crystal  space group  case  experiment  functional  remark  result
beryllium cadmium sulfide Be4CdS5  I-4m2  -  -  SevenNet-0 (machine-learned potential)  -  lowest optical phonon at the zone centre (negative if imaginary) 55.29 cm⁻¹
WReS3Se  -  sheet  -  DFT-LDA  doubtful  work function 4.68 eV
H1 Si1  P-3m1  -3% biaxial strain in the (0001) plane, other dimensions held  -  rev-vdW-DF2  -  lowest optical phonon at the zone centre (negative if imaginary) 406.6 cm⁻¹
sodium tantalum oxide NaTa3O8  Pmmn  -2.4% uniaxial strain along [010]  -  HSE06@PBE  -  computed smallest direct gap 5.048 eV
hafnium cobalt nickel silicide HfCoNi2Si4  Pm  -  -  DFT (PBE)  -  density of states within about 0.2 eV of the Fermi level 0.457 states/eV per atom
lead niobium tin oxide Pb2NbSnO6  P4/mmm  -  -  WC  -  density of states within about 0.2 eV of the Fermi level 0.296 states/eV per atom
hexagonal CdTe  P63mc  +0.8% biaxial strain in the (0001) plane  unstrained CdTe (F-43m): volume = 34.01 Å³/atom (diffraction)  Stillinger-Weber (force field)  -  volume 34.8 Å³/atom
L12-ordered Fe3Pd  -  no spin  -  DFT (PBEsol)  -  density of states within about 0.4 eV of the Fermi level 1.862 states/eV per atom